Simulation summary

Pb2SnS3 [Amm2] | HSE06 hybrid DFT | computed bandgap: 1.18 eV
Ru2Co3Ni2 [R3m, rhombohedral] | SevenNet-0 (machine-learned potential) (remark: not the ground state) | mean atomic volume: 12.0 Å^3/atom
NbW2Ge2Si4 [Fmm2, orthorhombic] | PET-OMat-S (machine-learned potential) | frequency of the lowest Γ-point optical mode (negative values denote imaginary frequencies): 108.0 1/cm
Fe3Ge [Pm-3m], spins 120° order | GGA-PBEsol | total magnetic moment per atom: 0.00 μB per atom; vs experiment: Fe3Ge (cubic, Pm-3m): saturation moment per atom 1.65 μB
RbVN2 [Fd-3m, cubic], on the lattice of CsVN2 | SG4 | conduction-band effective mass: 0.21 m₀
Pt3Cu2 [R-3m], at 10 GPa | r2SCAN meta-GGA | volumetric change: -3.891 %
Mn2Fe3Co2 [Cm], +5.4% shear strain between [010] and [001] | HSE06 hybrid DFT | total magnetic moment per atom: 2.72 μB per atom
NbPtGe [Pnma, orthorhombic] | HSE06 hybrid DFT | computed bandgap: 0.00 eV; vs experiment: band gap 0 eV (metallic, no gap)
scandium arsenate [P2_1/c, monoclinic] | DFT-LDA | harmonic mean of the directional hole effective masses: 2.054 m₀
ZrP2O6Cl2 [P-3m1, trigonal] | HSE06+D3(BJ) | formation enthalpy: -2.48 eV atom⁻¹
Sc4AsS4 [C2/m, monoclinic], +4.5% uniaxial strain along [100], other dimensions held | r2SCAN meta-GGA | average nearest-neighbor distance: 2.607 Å | shortest Sc–neighbor distance in the first coordination shell: 2.553 Å | first-shell Sc bond distance (max.): 2.719 Å
HfRuGe [Pnma] | GGA-PBEsol | density of electronic states g(E) within roughly 0.4 eV on either side of the Fermi level: 0.451 states/eV per atom | total-energy difference E − E_P-62m: 48.72 meV/atom
HfZr3Sb2P2 [P3m1, trigonal] | PET-OMAD-S (machine-learned potential) | C44: 117.2 GPa | Poisson's ratio νH in the Hill approximation: 0.254 | speed of sound (longitudinal, polycrystalline): 5.238 km/s | transverse wave speed cT in a polycrystalline solid: 3.010 km/s | elastic Debye temperature θD: 363.9 K
CdVO3 [I4/mcm, tetragonal] | PBEsol+DMFT | computed bandgap: 0.00 eV
RhMn3Ag2 [Pm, monoclinic] | r2SCAN meta-GGA | formation enthalpy: -0.07 eV atom⁻¹
Sr3MgFe2O9 [P-3m1, trigonal] | vdW-DF-C09 | total magnetic moment per atom: 0.00 μB per atom
Ba2MgSb2 [P-3m1, trigonal] | r2SCAN meta-GGA (remark: doubtful: the cell is unstable against strain in DFT) | C11: 24.56 GPa | C12: 39.50 GPa | C13: 13.39 GPa | C33: 54.86 GPa | C44: 13.12 GPa
HfZrV6Ge4 [Amm2, orthorhombic], -2.4% biaxial strain in the (001) plane | HISS (remark: doubtful: the average over energy may be far from the value at the Fermi level itself, and can even change the other way) | density of electronic states g(E) within roughly 0.4 eV on either side of the Fermi level: 0.259 states/eV per atom
Ca3TaO6 [C2/m], +3% biaxial strain in the (100) plane | r2SCAN meta-GGA | first-shell Ca bond distance (max.): 2.434 Å | out-of-plane strain ε⊥ for the (100) orientation: -2.908 %
In2Ga5P7 [R3m, rhombohedral] | GGA-PBEsol | mean atomic volume: 21.6 Å^3/atom
ScBiO4 [Cmmm] | DFT-LDA | frequency of the lowest Γ-point optical mode (negative values denote imaginary frequencies): 88.98 1/cm
Mg2CoZn3 [R-3m] | HISS | density of electronic states g(E) within roughly 0.2 eV on either side of the Fermi level: 0.413 states/eV per atom
Ag2FeSe2O6 [R-3m] | GGA-PBEsol (remark: not the ground state) | total magnetic moment per atom: 0.37 μB per atom
TiSOCl6 [P-1, triclinic], at 2 GPa | HSE06+D3(BJ) | computed bandgap: 3.51 eV
C8H5NiS5 [P2_1, monoclinic] | r2SCAN+rVV10 | mean atomic volume: 13.7 Å^3/atom; vs experiment: volume 14.36 Å³/atom (293 K, diffraction)
Co4PdNi [Amm2, orthorhombic] | SOGGA | total magnetic moment per atom: 1.29 μB per atom
FeRhPdGa [F-43m] | GGA-PBEsol | frequency of the lowest Γ-point optical mode (negative values denote imaginary frequencies): 120.1 1/cm
WCo3Si5 [I-4m2], +0.8% biaxial strain in the (001) plane | r2SCAN meta-GGA | out-of-plane strain ε⊥ for the (001) orientation: -0.793 %
Rb2CaMgSb2 [P-4m2] | vdW-DF3-opt2 (remark: doubtful: it includes the strain energy of another functional's geometry) | formation enthalpy: -0.74 eV atom⁻¹
Ca3Ni8In [R3m, rhombohedral] | PET-OMat-S (machine-learned potential) | bulk elastic modulus: 102 GPa
Ba3Sr3Ir3Al2Ga [Cm, monoclinic], +1.6% uniaxial strain along [010] | DFT-LDA | computed bandgap: 0.00 eV
Cd3HgSe4 [Pm, monoclinic], -3.6% biaxial strain in the (100) plane, other dimensions held | PET-MAD-S 1.6 (machine-learned potential) | E_strained − E_unstrained: 27.28 meV/atom | mean in-plane stress σ∥ (positive = tensile): -4.473 GPa